Simulation summary

Compound, Symmetry, System, Theory, Calculated band gap [eV], measured
Cs2PtCl6 (cesium chloroplatinate), "Fm-3m, no. 225", +1.5% uniaxial strain along [001], GW (G0W0 from PBE), 4.47, unstrained Cs2PtCl6 (Fm-3m): optical gap 2.16 eV (powder)